Computed values

Q: What does DFT (PBEsol) give for NbP (space group I41md) (-2% biaxial strain in the (001) plane)?
A: The volume is 15 Å³ per atom.

Q: What does MACE-MPA-0+D3(BJ) (machine-learned potential) give for trigonal Ga2TeSe (space group P3m1) (at 4 GPa)?
A: The volume is 24 Å³ per atom.

Q: What does DFT (PBE) give for orthorhombic SnSi2Ge3 (space group Imm2) (+2.4% biaxial strain in the (001) plane)?
A: The volume is 25 Å³ per atom.

Task: estimate the PBEsol+U result for orthorhombic ZrSi2O6 (space group C222).
Answer: volume 17 Å³ per atom

Q: What does DFT (PBE) give for SrRuO3 (space group I4/mcm)?
A: The volume is 12 Å³ per atom.
Experimentally, SrRuO3 (Pnma) has a volume of 12.08 Å³/atom (diffraction).

Task: estimate the optB86b-vdW result for tetragonal ThAu2Al2 (space group P4/nmm).
Answer: volume 20 Å³ per atom

Q: What does DFT (PBEsol) give for tetragonal perovskite barium titanium oxide?
A: The volume is 13 Å³ per atom.
Experimentally, it has a volume of 12.85 Å³/atom (diffraction).

Q: What does PET-MAD-S 1.6 (machine-learned potential) give for YSc2In3N6 (space group P3m1) (+1% biaxial strain in the (0001) plane)?
A: The volume is 13 Å³ per atom.

Q: What does DFT (PBEsol) give for orthorhombic HfTi3Si4 (space group Pmmm) (+3% biaxial strain in the (001) plane)?
A: The volume is 15 Å³ per atom.

Q: What does DFT (PBEsol) give for CdHgSeTe (space group R3m)?
A: The volume is 31 Å³ per atom.

Task: estimate the PBE+D3(BJ) result for cubic double perovskite caesium silver indium bromide.
Answer: volume 34 Å³ per atom

Task: estimate the DFT-LDA result for hexagonal PdNi (space group P-6m2).
Answer: volume 12 Å³ per atom

Q: What does DFT (PBEsol) give for orthorhombic Ni2GeSi (space group Pmm2)?
A: The volume is 12 Å³ per atom.

Q: What does PET-OMat-S (machine-learned potential) give for orthorhombic In2AlSb3 (space group C2221)?
A: The volume is 34 Å³ per atom.

Q: What does GFN1-xTB (tight binding) give for orthorhombic SiGe (space group Imm2)?
A: The volume is 24 Å³ per atom.

Task: estimate the PET-OMat-S (machine-learned potential) result for orthorhombic WIrO4 (space group Cmmm) (-0.8% uniaxial strain along [010]) (remark: doubtful: it relaxed to a cell whose proportions differ from the given one's by over 8%).
Answer: volume 11 Å³ per atom